With r2SCAN meta-GGA, we obtain for La1 Nb3 O12 Sr3 [#146] a bulk modulus of 128 GPa.

Calculations on Mg1 Zr8 [#139] with r2SCAN meta-GGA yield a bulk modulus of 81 GPa.

Calculations on Ag8 Rh1 [#139] with r2SCAN meta-GGA yield a bulk modulus of 115 GPa.

With r2SCAN meta-GGA, we obtain for Cu7 Pd1 [#65] a bulk modulus of 167 GPa.

Calculations on Ru2 W1 [#63] with r2SCAN meta-GGA yield a bulk modulus of 328 GPa.

With r2SCAN+rVV10, we obtain for HgTeI [C2/m] a bulk modulus of 20 GPa.

With r2SCAN meta-GGA, we obtain for Mg8 N6 Zn1 [#193] a bulk modulus of 121 GPa.

Calculations on Ca2 Mg1 P2 [#36] with r2SCAN meta-GGA yield a bulk modulus of 53 GPa.

Calculations on N1 Nb3 [#62] with DFT-LDA yield a bulk modulus of 223 GPa.

With r2SCAN+U, we obtain for 2H-CuFeO2 [P63/mmc] a bulk modulus of 159 GPa. As measured, CuFeO2 (3-layer polytype, R-3m) has a bulk modulus of 156 GPa (powder, high-pressure XRD to 10 GPa).

Calculations on Ni6 Si5 Y3 [#71] with r2SCAN meta-GGA yield a bulk modulus of 143 GPa.

With r2SCAN+rVV10, we obtain for C3 Ga2 Zr5 [#166] a bulk modulus of 150 GPa.

With r2SCAN meta-GGA, we obtain for CeZr11O24 [P1] a bulk modulus of 186 GPa.

Calculations on O1 Sc3 Zr1 [#123] with r2SCAN+rVV10 yield a bulk modulus of 86 GPa.

Calculations on Al3 Be1 Ir4 [#123] with r2SCAN meta-GGA yield a bulk modulus of 257 GPa.

With r2SCAN+rVV10, we obtain for B2 Ga1 O6 Sc1 [#148] a bulk modulus of 199 GPa.